Q: What does PBE give for Si5GeN8 (Pm)?
A: The shear modulus (Hill average) is 111.1 GPa, the Young's modulus (Hill average) is 285.8 GPa and the energy of mixing from Ge3N4 and Si3N4 in the P63/m structure is 11.16 meV/atom.

Q: What does r2SCAN+rVV10 give for a sheet of ordered W0.5Mo0.5O3 (Pmn21) (2-layer slab)?
A: The cleavage energy is 0.4 J/m2.

Task: estimate the PBEsol result for the Ga3ScC3 (11-20) surface (P-6m2) (slab thickness = 3.4 Å).
Answer: density of states within about 0.2 eV of the Fermi level 0.476 states/eV per atom

Measurements on GeSe (orthorhombic (GeS-type, Pnma)) find an ionisation energy of 5.47 eV (photoemission).
Task: estimate the rev-vdW-DF2 result for a sheet of alpha-GeSe (Pnma) (2 layers).
Answer: ionization energy 4.7 eV

Q: What does PBE give for the NbCuO3 (11-20) surface (R-3c) (slab thickness = 10.3 Å) (remark: doubtful: it includes the strain energy of another functional's geometry)?
A: The surface energy is 0.5 J/m2.

Task: estimate the PET-MAD-S 1.6 (machine-learned potential) result for ZnCd2F2Br4 (I4/mmm).
Answer: shear modulus (Hill average) 9.71 GPa, Young's modulus (Hill average) 26.46 GPa, elastic constant C11 47.11 GPa, elastic constant C12 23.17 GPa, elastic constant C13 13.29 GPa and elastic constant C33 104.2 GPa

Q: What does PET-OMat-S (machine-learned potential) give for a neutral vacancy on the In sublattice (site 2 of 2) in Ga5In2As7 (P1) (28-site supercell, all Δμ = 0 relative to the elemental phases)?
A: The defect formation energy is 2.8 eV.

Experiment gives GeO2 (phase not stated) a formation enthalpy of -1.855 eV/atom (298 K).
Q: What does SevenNet-l3i5+D3(BJ) (machine-learned potential) give for α-cristobalite GeO2 (P41212)?
A: The energy of formation is -1.6 eV/atom.

Experimentally, In (I4/mmm) has a mean surface energy of 0.63 J/m² (generally measured just below melting point).
Task: estimate the PBE+D3(BJ) result for the body-centered tetragonal In (001) surface (slab thickness = 4.3 Å) (remark: doubtful: it includes the strain energy of another functional's geometry).
Answer: surface energy 0.7 J/m2

Q: What does PBEsol give for the ordered In0.5Ga0.5P (11-20) surface (P3m1) (slab thickness = 6.1 Å)?
A: The ionization energy is 5.5 eV.

When NbC (Fm-3m) is measured, the mean surface energy is 2.35 J/m².
Task: estimate the rev-vdW-DF2 result for the (110) surface of NbC (F-43m) (3.4 Å film) (remark: doubtful: it includes the strain energy of another functional's geometry).
Answer: surface energy 2.3 J/m2

Task: estimate the HSE06@PBE result for the monoclinic NaOH (010) surface (slab thickness = 6.7 Å).
Answer: electron affinity 1.3 eV

When Au5Ba (P6/mmm) is measured, the volume is 21.23 Å³/atom (diffraction).
Q: What does PBEsol give for Au5Ba (P6/mmm)?
A: The volume is 23 Å³/atom.

Task: estimate the r²SCAN result for Ti4AlSi3 (I4/mmm).
Answer: lattice constant a 5.477 Å and lattice constant c 7.794 Å

Experiment gives SiC (P63mc) a formation enthalpy of -66.6 kJ/mol (4H).
Task: estimate the PBE result for 4H-SiC.
Answer: energy of formation -0.3 eV/atom

Q: What does PBE give for a neutral Hf interstitial in HfZrO4 (P21/m) (24-atom cell)?
A: The theoretical widest gap near the Fermi level is 2.114 eV and the theoretical gap between filled and empty levels is 1.057 eV.

Task: estimate the PBE result for the K2NiF4-type FeSr2O4 (001) surface (slab thickness = 12.4 Å).
Answer: net moment 0.5 μB/atom

Q: What does r²SCAN give for a sheet of Ga2Al2TeSeS2?
A: The mean distance to the nearest neighbour is 2.408 Å, the height between the outermost atoms is 4.885 Å, the lattice constant a is 3.760 Å, the lattice constant b is 6.500 Å, the mean distance from Ga to its 4 nearest neighbours is 2.500 Å and the mean distance from Al to its 4 nearest neighbours is 2.424 Å.

Task: estimate the PBE+D3(BJ) result for a substitutional Bi impurity at the W site in ordered W0.5Mo0.5Se2 (P-3m1) (x_Bi = 25%).
Answer: lattice constant a 3.305 Å, lattice constant c 25.86 Å, mean distance from the doped site to its 6 nearest neighbours 2.918 Å and change in volume per atom 3.279 %

Q: What does PBEsol give for Zn substituting for In (site 4 of 4) in In4AlP3As2 (R3m) (25% Zn)?
A: The lattice constant a is 4.081 Å, the lattice constant c is 50.09 Å, the mean distance from the doped site to its 4 nearest neighbours is 2.437 Å and the change in volume per atom is -5.160 %.

Q: What does PBEsol give for a neutral vacancy on the Na sublattice in NaH (I4/mmm) (+1% biaxial strain in the (001) plane, 32-atom supercell)?
A: The theoretical widest gap near the Fermi level is 3.414 eV and the theoretical gap between filled and empty levels is 0.000 eV.

Q: What does PBEsol give for the Cd4RbAs3 (11-20) surface (R-3m) (slab thickness = 4.5 Å)?
A: The electron affinity is 3.0 eV.

Q: What does SevenNet-0 (machine-learned potential) give for HfTaTiRuO8 (P-1)?
A: The shear modulus (Hill average) is 72.20 GPa, the Young's modulus (Hill average) is 194.3 GPa, the highest zone-centre vibration of the computed cell is 710.9 cm⁻¹, the Poisson's ratio (Hill average) is 0.346, the longitudinal speed of sound in a polycrystal is 6.372 km/s and the transverse speed of sound in a polycrystal is 3.095 km/s.

Q: What does SevenNet-0 (machine-learned potential) give for Zn3Cd2MgO6 (R3)?
A: The bulk modulus is 112 GPa.

Task: estimate the RPBE result for the WP2 (010) surface (Cmc21) (slab thickness = 22.4 Å).
Answer: density of states within about 0.2 eV of the Fermi level 0.280 states/eV per atom

In experiments on bulk BN (phase not stated), the band gap is 6.4 eV (300 K, indirect).
Task: estimate the PBEsol result for the wurtzite BN (11-20) surface (slab thickness = 6.4 Å).
Answer: theoretical band gap 3.5 eV

Task: estimate the AM05 result for Pb substituting for Sc (site 1 of 2) in Sc2GaAlO6 (R3) (1 in 8).
Answer: net spin moment of the cell 0.999 μB and largest spin moment on one atom 0.245 μB

Q: What does LDA give for ordered GaSe0.5S0.5 (R3m)?
A: The theoretical widest gap near the Fermi level is 0.865 eV and the theoretical gap between filled and empty levels is 0.865 eV.

Q: What does PBEsol give for TiHf2WO8 (C222)?
A: The net moment is 0.1 μB/atom.

Task: estimate the PBE result for Nb2YLaO8 (C2) (remark: doubtful).
Answer: hole mass (harmonic mean over directions) 1.778 m_e

Task: estimate the r²SCAN result for Zn substituting for Al (site 2 of 4) in GaAl2P3 (P1) (1 in 8) (remark: doubtful: it includes the strain energy of another functional's geometry).
Answer: substitution energy 1.6 eV

As measured, undoped TiO2 (anatase, I41/amd) has a band gap of 3.23 eV.
Task: estimate the HSEsol result for a neutral O self-interstitial in anatase TiO2 (I41/amd) (calculated in a cell of 30 atoms).
Answer: theoretical widest gap near the Fermi level 3.864 eV and theoretical gap between filled and empty levels 3.864 eV